Computed values

Crystal  Space group  Functional  Volume [Å³/atom]  experimental value
rhombohedral AgHoS2  R-3m  r2SCAN+rVV10  21  AgHoS2 (P21): volume = 21.78 Å³/atom (diffraction)
CdZnSi2P4  I-4  r2SCAN+rVV10  20  -
Cs2LuGaO4  I-4  r2SCANh  20  -
rhombohedral SiAsH  R3m  HSE06+D3  18  -
hexagonal Os6Mo  P6_3/m  DFT-r2SCAN  14  -
rutile (TiO2)  -  r2SCAN+U  10  volume = 10.39 Å³/atom (diffraction)
MnBe2  P63/mmc  DFT-r2SCAN  9  -
monoclinic ScOI  P2_1/c  r2SCAN+rVV10  23  -
SrCoRhO4  Pnma  DFT-r2SCAN  11  -
rhombohedral VTaC2  R-3m  DFT-r2SCAN  10  -
trigonal SnAu3KSi2Te6  P312  r2SCAN+rVV10  31  -
tetragonal Ti18Sc17N36  I-4m2  DFT-PBEsol  10  -
orthorhombic MoCrSe2S2  Pmc2_1  r2SCAN+rVV10  19  -
rhombohedral ScSbS3  R3m  r2SCAN+rVV10  23  -
LiMoN2  R3m  DFT-r2SCAN  10  -
tetragonal ordered BeTe0.5Se0.5  P-4m2  r2SCAN+rVV10  20  -
tetragonal AlTlGeSiO6  I4_1/a  DFT-r2SCAN  16  -
hexagonal Ni3MgB2  P6_222  DFT-r2SCAN  10  -
orthorhombic Na4TeBr2  Cmmm  DFT-r2SCAN  36  -
Ba2Si3Te2O12  Fdd2  DFT-r2SCAN  15  -
MgMo2O7  C2/c  r2SCAN+U  21  MgMo2O7 (P21/c): volume = 15.68 Å³/atom (diffraction)
tetragonal BeSiB2As4  I-4  DFT-r2SCAN  16  -
orthorhombic NbY3O7  C222_1  DFT-HSE06  13  -
Li4C4As  P21/m  DFT-r2SCAN  12  -
tetragonal Ni8Co  I4/mmm  DFT-r2SCAN  11  -
tetragonal BePt5Rh2TiSi  I4mm  DFT-r2SCAN  14  -
cubic PbScLi  F-43m  DFT-r2SCAN  26  -
tetragonal Ag3PSe4  I-42m  DFT-HSE06  26  -
orthorhombic RuWSi  Pnma  DFT-r2SCAN  14  -
CuP2Se  C2/m  DFT-r2SCAN  19  -
monoclinic VTl2O3  P2_1/m  r2SCAN+U  19  -
orthorhombic In2SrSe2S2  F222  r2SCAN+rVV10  27  -